Computed values

DFT (PBEsol) run on K4H2ClBr in P2/m, at 6 GPa finished: average volume per atom = 21.6 Å³/atom
rSCAN run on HfRuPdGa intermetallic in #119 finished: average volume per atom = 15.5 Å³/atom
DFT (PBEsol) run on In3BN2P2 in #115 finished: average volume per atom = 16.6 Å³/atom
rMS-RPBEl run on HfGa3 intermetallic in #69 finished: average volume per atom = 16.8 Å³/atom [lab value: HfGa3 (I4/mmm): volume 17.01 Å³/atom (diffraction)]
optB88-vdW run on Li4HfS4 in I-42m finished: average volume per atom = 21.7 Å³/atom
DFT (r2SCAN) run on Sn2GeSTe2 in #156, under an applied pressure of 2 GPa finished: average volume per atom = 27.2 Å³/atom
PBEsol0 run on antiperovskite Mg3NAs, under an applied pressure of 5 GPa finished: average volume per atom = 13.9 Å³/atom
DFT (PBEsol) run on ZnCdSb2P2 in #1 finished: average volume per atom = 23.9 Å³/atom